Crystal & Space group & Case & Functional & Remark & Result & experiment \\
\hline
AsBO$_{4}$ & P2/c & - & r²SCAN & - & mass density 3.95 g cm⁻³; decomposition energy (negative if stable) 39 meV/atom; E$_{coh}$ 5.19 eV per atom & AsBO4 (tetragonal, I-4): density = 3.642 g/cm³ (calculated from X-ray cell) \\
lutetium gold oxide (LuAuO$_{2}$) & R-3m & element: Au & PBEsol, harmonic & - & lowest Γ-point optical phonon frequency (PBEsol, negative if imaginary) 80 cm⁻¹; ω$_{max}$(Γ) (PBEsol, no NAC) 661 cm⁻¹; min ω$_{ph}$(q) over cell-doubling q (PBEsol, < 0 if imaginary) -18 cm⁻¹; largest imaginary phonon frequency from PBEsol (shown as negative, 0 if none) -18 cm⁻¹; maximum phonon frequency (PBEsol) 688 cm⁻¹ & - \\
silver scandium sulfide (AgScS$_{2}$) & R-3m & - & r²SCAN+rVV10 & - & magnetization M 0.00 Bohr magnetons per atom & - \\
CsThTe4 & Cmcm & - & r²SCAN+rVV10 & - & magnetization M 0.03 Bohr magnetons per atom & - \\
ArCl$_{2}$ & Ibam & - & HSE & - & calculated band gap 3.75 eV & - \\
F$_{2}$OSn$_{2}$ & C2/m & - & r²SCAN+rVV10 & - & frequency of the highest optical mode at q = 0 neglecting LO–TO splitting 638 cm⁻¹; phonon frequency ω of the strongest Raman-active mode with 120 < ω < 400 cm⁻¹ 208 cm⁻¹; dS/dΩ of the strongest Raman line within 120–400 cm⁻¹ 489.8 10⁻⁹ per cm and steradian; Raman efficiency summed over all non-longitudinal modes between 120 and 400 cm⁻¹ 1323.3 10⁻⁹ per cm and steradian; fraction of the full spectrum's integrated Raman intensity due to the strongest line from 120 to 400 cm⁻¹ 22 % & - \\
CsAu3Se2 & P-3m1 & - & r²SCAN+rVV10 & - & mean atomic volume 29.3 Å^3/atom & volume = 29.64 Å³/atom (diffraction) \\
Cs2RbInF6 & Fm-3m & - & r²SCAN, of the electrons alone, at long wavelengths & - & n 1.473; Δn 0.000 & - \\
AuPH2 & R32 & - & r²SCAN+rVV10 & - & mean atomic volume 19.2 Å^3/atom & - \\
rubidium selenide (RbSe) & P-62m & - & r²SCAN+rVV10 & - & magnetization M 0.00 Bohr magnetons per atom & - \\
yttrium scandium lead carbide (Y$_{3}$Sc$_{4}$Pb$_{3}$C$_{2}$) & I4/mmm & - & r²SCAN & - & magnetization M 0.00 Bohr magnetons per atom & - \\
AsBa$_{3}$Br$_{3}$ & Pmmm & - & r²SCAN+rVV10 & - & mean atomic volume 41.0 Å^3/atom & - \\
thallium sulfide (Tl$_{2}$S) & P6$_{3}$/mmc & - & r²SCAN+rVV10 & - & formation energy from the elements -0.39 eV per atom & Tl2S (R-3): formation enthalpy = -97.1 kJ/mol (298 K) \\
AlKS$_{4}$Si & I222 & temperature: 300 & Boltzmann equation in PET-MAD, on a structure that the potential relaxed and DFT didn't & - & wave-like tunneling fraction of κ$_{L}$ at room temperature from the Boltzmann transport equation with a machine learning potential 5 %; fractional four-phonon scattering rate Γ$_{4}$/Γ$_{tot}$ of heat-carrying phonons at room temperature from the Boltzmann transport equation (BTE) using an ML interatomic potential 17 %; mean free path above which phonons carry half of the heat at room temperature (Boltzmann transport, machine-learned potential) 9.3 nm & - \\
cesium thallium bismuth chloride (Cs$_{2}$TlBiCl$_{6}$) & Fm-3m & - & DD-RSH-CAM with spin-orbit coupling & - & calculated DD-RSH-CAM minimum direct gap minus fundamental gap 0.00 eV & - \\
nickel germanide (NiGe$_{2}$) & Cmce & - & GGA-PBEsol & - & mass density 7.70 g cm⁻³; D(E$_{F}$) 0.38 per eV per atom & - \\
barium silver antimonide (Ba$_{2}$AgSb) & Fm-3m & - & HSE & without LO-TO splitting & ω$_{max}$(Γ) 89 cm⁻¹ & - \\
sodium copper oxide (NaCuO) & Cmcm & - & rev-vdW-DF2 & - & mean atomic volume 16.9 Å^3/atom & NaCuO (I4/m): volume = 15.31 Å³/atom (diffraction) \\
barium platinum copper phosphide (Ba$_{2}$PtCuP$_{2}$) & P-6m2 & - & r²SCAN+rVV10 & - & α$_{sol}$ (flat surface) 58 %; Q$_{LSP}$ (−ε′/ε″) at 633 nm 0.00; optical reflectivity at a wavelength of 633 nm 36 % & - \\
NbSbHS2 & P-6m2 & - & r²SCAN & - & transparency bandwidth above the lowest plasmon energy 0.00 eV; spectral width of the hyperbolic region 0.39 eV; CIE 1976 a,b chroma 14; CIELAB lightness 73; a* -4; b* (yellowness/blueness) 13 & - \\
Po$_{6}$Rb$_{2}$Tl & Immm & - & r²SCAN+rVV10 & - & lowest plasma energy E$_{p}$ over electric-field directions 0.56 eV; α$_{sol}$ (flat surface) 33 %; Q$_{LSP}$ (−ε′/ε″) at 633 nm 5.16; optical reflectivity at a wavelength of 633 nm 70 %; luminous transmittance in daylight (10 nm film) 80 %; reflectance contrast between polarisations at 633 nm 74 points & - \\
MgSb$_{2}$Te$_{4}$ & R-3m & - & rev-vdW-DF2 & - & calculated band gap 0.22 eV & - \\
lithium cadmium arsenide (Li$_{4}$Cd$_{5}$As$_{5}$) & R3m & - & r²SCAN, from the Fermi surface & - & average plasma frequency 2.10 eV & - \\
B$_{2}$LiO$_{6}$Rb$_{2}$Sc & P-3m1 & - & HSE & - & optical permittivity ε$_{opt}$ 2.96; frequency of the lowest Γ-point optical mode -136 cm⁻¹; frequency of the highest optical mode at the Γ point (LO–TO splitting included) 1324 cm⁻¹ & - \\
Sr2H2IBr & P4mm & - & DD-r²SCANH with spin-orbit coupling & - & lowest direct band-to-band transition energy minus band gap in DD-r2SCANH 0.02 eV & - \\
K-Ga-Al compound KGa$_{2}$Al$_{2}$ & I4/mmm & - & GGA-PBEsol & - & electron-phonon resistivity at room temperature along the direction of highest conductivity 10.07 μΩ·cm; maximum-to-minimum directional resistivity ratio 4.37; resistivity due to phonon scattering at 77 K, calculated with Ziman's formula 1.96 μΩ·cm; temperature coefficient of resistivity (TCR) due to electron-phonon scattering at room temperature 0.37 % per K; Drude transport lifetime τ$_{tr}$ at room temperature 15.2 fs; DFT-PBEsol intraband plasma frequency 4.88 eV & - \\
Re2CuAl2 & I4/mmm & - & r²SCAN+rVV10 & - & current spin polarization (I$_{maj}$ − I$_{min}$)/(I$_{maj}$ + I$_{min}$) 0.0 %; RMS Fermi velocity v$_{F}$,rms 4.93 10⁵ m/s; ω$_{p}$,min over all directions 1.90 eV; resistivity scaling figure of merit ρ$_{0}$ × λ 17.5 10⁻¹⁶ Ω m²; ρ$_{0λ}$ along the optimal transport axis 12.9 10⁻¹⁶ Ω m²; (ρλ)_max (worst axis) 64.1 10⁻¹⁶ Ω m² & - \\
lithium iridium hydride (Li$_{4}$IrH$_{4}$) & I4/m & - & r²SCAN+rVV10 & - & mean atomic volume 8.9 Å^3/atom & - \\
CoSiP3 & P21 & - & r²SCAN & - & mass density 4.07 g cm⁻³; decomposition energy (negative if stable) 135 meV/atom; E$_{coh}$ 4.20 eV per atom & - \\
Ba3Pd2 & R-3m & - & PBEsol with the coupling to phonons & - & Sommerfeld coefficient 5.18 mJ/(mol K²) & - \\
magnesium cadmium sulfide (MgCdS$_{2}$) & Pna2$_{1}$ & - & G0W0 from r²SCAN (with r²SCAN's spin-orbit coupling added) & - & calculated direct bandgap E$_{g}$,dir (G0W0 with SOC) 3.89 eV; calculated ΔE$_{g}$ (direct minus fundamental, SOC-corrected G0W0) 0.00 eV & - \\
rubidium zinc chloride (RbZn$_{2}$Cl$_{5}$) & P31m & - & r²SCAN+rVV10 & - & frequency of the lowest Γ-point optical mode 44 cm⁻¹; frequency of the highest optical mode at the Γ point (LO–TO splitting included) 372 cm⁻¹ & - \\